MACE-MPA-0 (machine-learned potential) predicts that Ni2CoFe6Mn6 (Cm, #8) has an average volume per atom of 10.9 Å³ per atom.

r2SCAN+D3(BJ) predicts that the Te_{S} defect in WNbSSe3 (Pmn2_1, #31) (1 in 4) has a unit cell dimension a of 3.372 angstrom, a length of lattice vector b of 5.840 angstrom, a cell parameter along the c axis of 12.92 angstrom, a mean distance between the dopant and its 3 nearest neighbours of 2.748 angstrom and a change in cell volume per atom of 2.601 %.

CAM-B3LYP predicts that silver aluminium sulfide (AgAlS2) (P3m1, #156) has a calculated bandgap energy of 5.66 eV. Measurements on AgAlS2 (I-42d) find a band gap of 3.13 eV (single crystal, room-temperature gap).

DFT (PBEsol) gives the Ir_{Zr} defect in zirconium monosulfide (ZrS) (P4/nmm, #129) (1 in 16) an energy of substitution of 2.39 eV.

SCAN+rVV10 predicts that a neutral N interstitial in ScPd5In2 (I4/mmm) (32-atom cell) has a DOS within ~0.4 eV of EF of 0.318 states/eV per atom.

hybrid DFT (HSE06) predicts that the Ge_{P} defect (site 3 of 4) in AlIn5P4As2 (Pm, #6) (1 in 16) (remark: doubtful) has an energy of substitution of 1.98 eV.

hybrid DFT (HSE06) predicts that the (100) face of PdNb2Si2 (P4/mbm, #127) (19.1 Å film) has a DOS within ~0.2 eV of EF of 0.524 states/eV per atom.

DFT (PBEsol) gives HfZr2CN2 (I4/mmm) a DOS within ~0.2 eV of EF of 0.262 states/eV per atom.

hybrid DFT (HSE06) gives a sheet of Mn2Ga2Se5 (P-3m1) (1 layer) (remark: not the ground state) a VBM depth below vacuum of 4.52 eV.

DFT (r2SCAN) predicts that Sn2ZnCd3O8 (Imm2, #44) has a unit cell dimension a of 6.314 angstrom, a length of lattice vector b of 6.429 angstrom and a cell parameter along the c axis of 9.268 angstrom.

DFT (r2SCAN) predicts that the Ir_{Fe} defect in AlFe2Mn (I4/mmm, #139) (1 in 16) (remark: doubtful: the moment doesn't fit the electron count, so bands are partly filled on this k-mesh) has a M_tot per cell of 13.36 μ_B and a largest atomic spin magnetic moment of 3.133 μ_B.

HSE12s predicts that chalcopyrite zinc silicon phosphide (I-42d, #122) has an average volume per atom of 19.1 Å³ per atom.

hybrid DFT (HSE06) predicts that AuPd3Ca2Si4 (P-4m2, #115) has a DOS within ~0.4 eV of EF of 0.378 states/eV per atom.

PBEsol+DMFT gives L12 Ni3Ge (Pm-3m, #221) a calculated bandgap energy of 0.00 eV.

r2SCAN+rVV10 predicts that scandium aluminate (ScAlO3) (P2_1/m, #11) has a me* of 2.17 mₑ.

vdW-DF2 predicts that the neutral O_{i} defect in CoLaGeN (P4/nmm, #129) (32-atom cell) has a DOS within ~0.4 eV of EF of 0.403 states/eV per atom.

hybrid DFT (HSE06) gives the (100) face of copper indium sulfide (CuInS2) (Pnma, #62) (12.8 Å film) a VBM depth below vacuum of 6.46 eV. When CuInS2 (I-42d) is measured, the ionisation energy is 5.05 eV.

r2SCAN+D3(BJ) gives SrBa3O8 (Immm, #71) (remark: doubtful: the cell and its end members may not have kept one structure) a mixing energy relative to BaO2 and SrO2 in the I4/mmm structure of 14.59 meV per atom.

v2-sregTM gives MoReS3Te (Pm) a DOS within ~0.4 eV of EF of 0.429 states/eV per atom.

DFT (PBEsol) gives the (001) face of ZnCdGe2O6 (C2/c, #15) (10.6 Å film) a conduction band minimum below the vacuum level of 5.20 eV.

DFT (PBEsol) predicts that the Ir_{Pb} defect in galena (lead(II) sulfide) (1 in 16) (remark: doubtful: the moment doesn't fit the electron count, so bands are partly filled on this k-mesh) has a M_tot per cell of 0.553 μ_B and a largest atomic spin magnetic moment of 0.127 μ_B.

DFT (PBEsol) gives the (010) face of Bi5Y6Te (C2/m, #12) (6.6 Å film) a DOS within ~0.2 eV of EF of 0.572 states/eV per atom.

DFT (r2SCAN) gives the Ca_{Ba} defect in cubic barium zirconate (Pm-3m, #221) (1 in 7) (remark: doubtful: the result may have an error that comes from the set-up or the analysis) a mean distance between the dopant and its 12 nearest neighbours of 2.944 angstrom.

MACE-MPA-0 (machine-learned potential) predicts that ScMo2In4 (I4/mmm) has an average volume per atom of 20.3 Å³ per atom.

hybrid DFT (HSE06) gives a neutral Cu-on-Rh antisite in Rh2CuAl (P4/mmm) (32-atom cell) a DOS within ~0.4 eV of EF of 0.556 states/eV per atom.

DFT (r2SCAN) predicts that theta-tantalum nitride (P-6m2, #187) has a DOS within ~0.4 eV of EF of 0.038 states/eV per atom.

rev-vdW-DF2 gives the Al_{Ge} defect in La4GeTe3 (Cmmm, #65) (1 in 4) a DOS within ~0.4 eV of EF of 0.445 states/eV per atom.

hybrid DFT (HSE06) gives SnY4Te4 (C2/m, #12) a DOS within ~0.4 eV of EF of 0.071 states/eV per atom.

DFT (r2SCAN) predicts that Sn2Rh (I4/mcm, #140) has a formation energy of -0.36 eV atom⁻¹.

optB88-vdW predicts that a neutral H interstitial in SrBPO5 (P3121) (24-atom cell) (remark: doubtful) has a calculated largest Eg near the Fermi energy of 2.328 eV.

HISS predicts that the (11-20) face of ReZnF6 (R-3, #148) (5.2 Å film) has a magnetization M of 0.38 μB per atom.

hybrid DFT (HSE06) gives the neutral V_{Ba} defect in Bi3Pd2Ba (R-3m, #166) (24-atom cell, from the pure elements) (remark: doubtful: it includes the strain energy of another functional's geometry) a formation energy of 3.62 eV.